Computed values

1. Sc4GeBiTe2 (P2/m): LDA cell volume per atom 23.4 Å^3/atom
2. InAl3As2P2 (Pmm2): WC cell volume per atom 22.8 Å^3/atom
3. Fr2 H4 Ni1 (I4/mmm): PET-MAD-S 1.6 (machine-learned potential) cell volume per atom 25.4 Å^3/atom
4. Cs1 Fr1 K1 Nb1 O4 (I4̄): PET-MAD-S 1.6 (machine-learned potential) cell volume per atom 24.0 Å^3/atom
5. Ca1 Ir1 O4 (P2₁/c): MACE-MPA-0 (machine-learned potential) cell volume per atom 12.3 Å^3/atom
6. Cd8 Mg2 S6 Se3 Te1 (Pm): PBEsol cell volume per atom 26.1 Å^3/atom
7. Ti4Fe3Pd (P4/mmm): PBEsol cell volume per atom 13.2 Å^3/atom
8. Mo8 Ta1 W3 (Immm): r2SCAN+SOC cell volume per atom 15.9 Å^3/atom
9. In1 Ir4 Y5 (P4/mmm): PET-OMAD-S (machine-learned potential) cell volume per atom 20.7 Å^3/atom
10. Y2ScAg (P4/mmm): r2SCAN+rVV10 cell volume per atom 26.3 Å^3/atom
11. Cu2 Hf1 S4 Zn1 (P4̄2m): vdW-DF3-opt2 cell volume per atom 19.6 Å^3/atom
12. Cl4 Hf2 S1 Te3 (Cm): r2SCAN+D3(BJ) cell volume per atom 27.0 Å^3/atom
13. Rb2CaZn2Se4 (C2/m): HSE06 cell volume per atom 28.6 Å^3/atom
14. Hg1 Mg3 Se1 Te3 (R3m): HSE06 cell volume per atom 32.2 Å^3/atom
15. Nb1 Pd12 Sc2 Ta1 (I4/mmm): PBEsol cell volume per atom 15.1 Å^3/atom
16. Ni1 Ti2 (I4/mmm): r2SCAN cell volume per atom 14.4 Å^3/atom; vs observed: Ni1 Ti2 (Fd-3m): volume 15.11 Å³/atom (diffraction)